cobalt hafnium tin oxide CoHfSnO6 (No. 163); r2SCAN+U+rVV10; formation energy per atom: -2.2 eV per atom
ZrNiCu2 intermetallic (No. 12); r2SCAN; calculated VBM–CBM gap: 0.0 eV
Be5BO5N (P3m1), (11-21) surface; r2SCAN (remark: may be polar); surface energy σ: 2.1 J/m2
tantalum germanide Ta5Ge (No. 11); r2SCAN; formation energy per atom: -0.2 eV per atom
Mn2PtAl intermetallic (No. 62); r2SCAN; maximum local moment m_max: 3.77 μ_B; μ_0M: 0.03 T; magnitude of the spin polarisation of the Fermi-level density of states: 2 %; energy change from FM to the most stable non-FM ordering: -66 meV per magnetic atom
LaNdMn4GeSi3 (No. 38); r2SCAN; shear modulus: 65 GPa; elastic modulus (E): 157 GPa
orthorhombic platinum monogermanide; PBEsol; theoretical density: 13.75 g/cm^3; energy above the lowest-energy combination of other phases: -43 meV/atom; density of states at the Fermi level: 0.25 per eV per atom
ZrTiVMn2Ni (No. 8); r2SCAN; shear modulus: 69 GPa; elastic modulus (E): 171 GPa
barium nickel iridium oxide BaNi3Ir2O12 (No. 147); r2SCAN; theoretical density: 6.95 g/cm^3; energy above the lowest-energy combination of other phases: 55 meV/atom; atomization energy per atom: 4.71 eV per atom
Co2ZnAl (Fm-3m); PBEsol; net magnetization: 0.0 μB per atom
francium sodium indium chloride Fr2NaInCl6 (No. 225); HSEsol; calculated smallest direct band-gap energy E_g,dir: 4.54 eV; theoretical density: 4.48 g/cm^3; energy above the lowest-energy combination of other phases: -23 meV/atom
ReTeS (F-43m); r2SCAN+rVV10; average volume per atom: 21 A^3/atom [measured: volume 21.19 Å³/atom (diffraction)]
niobium vanadium oxide NbV2O6 (No. 12); r2SCAN+U (remark: the magnetic order is undecided); net magnetization: 0.3 μB per atom
SiSb4 (No. 88); r2SCAN+rVV10; formation energy per atom: 0.4 eV per atom
NiSbO(PO4) (No. 14); r2SCAN+U+rVV10; net magnetization: 0.0 μB per atom
K2NaTiF6 (Immm); r2SCAN+U (remark: the magnetic order is undecided); net magnetization: 0.1 μB per atom
AgBi2SbO6 (P21/c); r2SCAN+rVV10; theoretical density: 8.54 g/cm^3; energy above the lowest-energy combination of other phases: 24 meV/atom; atomization energy per atom: 4.11 eV per atom
Fe6CN3 (No. 1); r2SCAN; bulk elastic modulus: 138 GPa
Ca3SiSe5 (No. 166); r2SCAN; net magnetization: 0.0 μB per atom
ruthenium sulfide Ru3S (No. 129); r2SCAN+rVV10; theoretical density: 8.76 g/cm^3; atomization energy per atom: 5.85 eV per atom; density of states at the Fermi level: 0.565 per eV per atom
ZnFe5O8 (F-43m); r2SCAN+U; maximum local moment m_max: 4.01 μ_B; μ_0M: 1.23 T; energy change from FM to the most stable non-FM ordering: -65 meV per magnetic atom [measured: Zn0.5Fe2.5O4 (alloy, spinel, Fd-3m): saturation moment per atom 0.829 μB]
MnFeSbO6 (No. 31); r2SCAN+U; bulk elastic modulus: 202 GPa
manganese scandium nitride MnScN2 (No. 123); r2SCAN; maximum local moment m_max: 3.53 μ_B; μ_0M: 0.00 T; magnitude of the spin polarisation of the Fermi-level density of states: 0.00 %; energy change from FM to the most stable non-FM ordering: -38 meV per magnetic atom
ThFe2GeC (P63/mmc); r2SCAN; average volume per atom: 16 A^3/atom